First-principles data

PbSi₅Ge₆ (space group P3m1), under uniaxial strain of +1.5% in the [0001] direction | DFT-PBE | average volume per atom: 24 Å3/atom
GaAlBi₂ (space group P3m1) | DFT-PBE | average volume per atom: 33 Å3/atom
TiVO₄ (space group Cmmm) | vdW-DF2 | average volume per atom: 11 Å3/atom
YCI, two-dimensional crystal, uniaxially strained by +1.5% along a shortest lattice vector | DFT-PBEsol | calculated Eg: 0.0 eV
MnAlF₅ (space group Cmcm), ferromagnetic (001) planes stacked antiferromagnetically | DFT-PBEsol | average volume per atom: 12 Å3/atom; vs experiment: MnAlF5 (Cmcm): volume = 12.03 Å³/atom (diffraction)
In4GaAlN6 (space group Cm), -3.6% uniaxial strain along [100], other dimensions held | DFT (r2SCAN) | hole eff. mass (directional harmonic avg.): 0.328 mₑ | strain energy per atom: 15.92 meV/atom | tension-positive uniaxial stress: -10.03 GPa
CuPt-ordered InGaP2 (space group R3m) | PET-OMat-S (machine-learned potential) (remark: without LO-TO splitting) | highest Γ-point phonon frequency: 339 cm-1; vs experiment: InGaP2 (alloy, F-43m): highest zone-centre phonon = 372 cm⁻¹ (infrared transmission)
Mo₄RuCo (space group R3̄m), under 3 GPa | PET-OMat-S (machine-learned potential) | average volume per atom: 16 Å3/atom